Simulation summary

| compound | symmetry | case | method | volume [Å^3/atom] | measured |
|---|---|---|---|---|---|
| MnP-type FeAs | Pnma | - | CHGNet 0.3.0 (machine-learned potential) | 13.3 | volume = 13.81 Å³/atom (diffraction) |
| rock salt ScAs | Fm-3m | - | r2SCAN+rVV10 | 20.4 | volume = 20.39 Å³/atom (diffraction) |
| FeCoMnNi | Pmmm | - | MEAM (force field) | 11.5 | - |
| 2H-WTe2 | P63/mmc | - | optB88-vdW | 26.9 | - |
| GeSi2C3 | P3m1 | - | revTPSS | 10.8 | - |
| alpha-CsCl | - | - | DFT-r2SCAN | 35.4 | volume = 35.04 Å³/atom (diffraction) |
| TaVCo6 | P-6m2 | - | DFT-PBEsol | 11.0 | - |
| CuNbO3 | Cc | - | MACE-MPA-0+D3(BJ) (machine-learned potential) | 11.4 | CuNbO3 (C2/m): volume = 13.54 Å³/atom (diffraction) |
| Li2SbNbO6 | R3 | - | DFT-PBEsol | 10.4 | - |
| ordered AlP0.5As0.5 | P3m1 | uniaxial strain ε = +0.5% along [11-20] | GFN1-xTB (tight binding) | 21.5 | - |
| ScInN2 | R-3m | -0.8% uniaxial strain along [0001] | DFT-PBEsol | 11.8 | - |
| TaMo | Cmmm | - | DFT-r2SCAN | 16.7 | - |
| ScMn2Sb2 | P-3m1 | (0001) in-plane biaxial strain of -2.4% | MACE-MPA-0 (machine-learned potential) | 21.5 | - |
| β-SrSi2 | I4_1/amd | (110) in-plane biaxial strain of +1.5% | PET-OMat-S (machine-learned potential) | 23.5 | unstrained SrSi2 (I41/amd): volume = 22.63 Å³/atom (diffraction) |
| Ni3Cu3Sn2 | Amm2 | (001) in-plane biaxial strain of -4.5% | PET-OMat-S (machine-learned potential) | 13.2 | - |
| CuGe2 | I4/mcm | started as I4/mcm | DFT-PBEsol | 15.7 | - |